Calculated properties

Mo6K2Se3S3 (space group P-3, no. 147) by DFT-PBEsol → theoretical energy band gap 0.1 eV
monoclinic Cu2SiS3 (space group Cc) by DD-r2SCANH with spin-orbit coupling → theoretical energy band gap 2.5 eV; vs measured: band gap = 2.56 eV (powder)
MgTiMoP3O12 (space group R3c, no. 161) by r2SCAN+U+rVV10 → theoretical smallest direct gap 1.26 eV, theoretical band gap in the presence of spin-orbit coupling 1.25 eV
Zn2Co2La4NaB2 (space group I4/mmm, no. 139) by r2SCAN+rVV10 → theoretical energy band gap 0.0 eV
Ga3Pt4Ge4 (space group P63mc, no. 186) by DFT (LDA) → G-modulus 32 GPa, Young's modulus 90 GPa
V14Ge7C8 (space group P-6m2, no. 187) by DFT-r2SCAN → formation energy -0.5 eV atom⁻¹
Nb4Hf3Sr2Ba2O15 (space group P4/mmm, no. 123) by DFT-r2SCAN → surface energy γ of the lowest-energy face in its most stable termination 1.06 J/m^2, Φ (lowest-energy face, lowest-energy termination) 1.13 eV
La2SiON2Cl2 (space group I-4, no. 82) by DFT-r2SCAN → cell volume per atom 19 A^3/atom
TaSiAs (space group P4/nmm), (001) surface, slab: large by DFT-r2SCAN → H adsorption energy (r2SCAN) -0.10 eV
AlCuPt4 (space group Cm, no. 8) by DFT-r2SCAN → G-modulus 73 GPa, Young's modulus 198 GPa
Zr3GeO8 (space group I-42m) by DFT-r2SCAN → clamped-ion dielectric permittivity ε(∞) 4.79, frequency of the softest optical mode at the Brillouin-zone center 134 cm-1, ω_max(Γ) with LO–TO splitting 792 cm-1
Au4Cu6Pt2Y (space group Immm, no. 71) by DFT-r2SCAN → magnetic moment 0.0 μB per atom
Sc3Ti2NiSb3 (space group P63/mcm), no spin by r2SCAN+rVV10 → crystal density 6.31 g cm⁻³, atomization energy per atom 4.73 eV atom⁻¹, DOS at the Fermi level 0.676 per eV per atom
PuO2(SO4) (space group P21/c) by DFT-HSE06 → theoretical energy band gap 3.0 eV
Al4IrSr (space group Pmma, no. 51) by DFT-r2SCAN → theoretical energy band gap 0.0 eV
Al2Sr5Sb6 (space group Pbam, no. 55) by r2SCAN+rVV10 → cell volume per atom 33 A^3/atom
Na2Cu2MgZnTe4 (space group Pm) by DFT-r2SCAN → r2SCAN high-frequency relative permittivity 6.86
Lu2Os2O7 (space group Fd-3m) by DFT-r2SCAN → bulk modulus 223 GPa
Al6Be5Ge5As16 (space group P-4, no. 81) by a fit to the RPA's screening (on r2SCAN's bands) → inverse screening length μ 1.20 Å⁻¹
Mn6Mo2Si2B3 (space group Pmmn, no. 59) by DFT-r2SCAN → magnetic moment 0.0 μB per atom
Co3Mn4 (space group R-3, no. 148) by DFT-r2SCAN → cell volume per atom 12 A^3/atom
In2FeTi2 (space group I4/mmm, no. 139) by DFT-r2SCAN → theoretical energy band gap 0.0 eV
InAu3Pt4(1 1 0) surface (space group P4/mmm, no. 123) by DFT-r2SCAN → γ_surf 1.3 J/m^2
Cs3Nb8O12 (space group I4mm) by DFT-PBEsol → crystal density 6.40 g cm⁻³, formation energy ΔE_cp relative to the most competing phases 125 meV atom⁻¹, DOS at the Fermi level 0.37 per eV per atom
Zr2Fe2GeSi (space group Pmn21), (012) surface by DFT-r2SCAN → γ_surf 2.3 J/m^2
V2Tl3RbO7 (space group P3m1, no. 156), N substitutional on O by r2SCAN, against HSE06's band edges → dopant acceptor ionisation energy from the valence-band edge 0.75 eV, depth ΔE of the deepest defect level from the closer of E_c and E_v 0.75 eV
Al8InZn6Sb9Te6 (space group C2, no. 5) by r2SCAN+rVV10 → total (electronic + ionic) dielectric constant ε_0 for screening of a point charge 11.7
Ba3Si4Te (space group Pnma, no. 62) by DFT-r2SCAN → bulk modulus 30 GPa
Tc2Y (space group Fd-3m, no. 227) by DFT-r2SCAN → crystal density 8.58 g cm⁻³, formation energy ΔE_cp relative to the most competing phases 31 meV atom⁻¹, atomization energy per atom 5.69 eV atom⁻¹, DOS at the Fermi level 1.13 per eV per atom
BiLaSbI3 (space group P3, no. 143) by r2SCAN+rVV10 → cell volume per atom 47 A^3/atom
Zn3HgS4 (space group I-42m, no. 121), P substitutional on S by the study of a defect (r2SCAN+rVV10, along one configuration coordinate) → width of the acceptor-related luminescence band at room temperature 0.30 eV, Huang–Rhys parameter S of the defect center 9.3
InNiLa3S7 (space group P63, no. 173) by DFT-r2SCAN → cell volume per atom 24 A^3/atom; vs measured: volume = 23.34 Å³/atom (173 K, diffraction)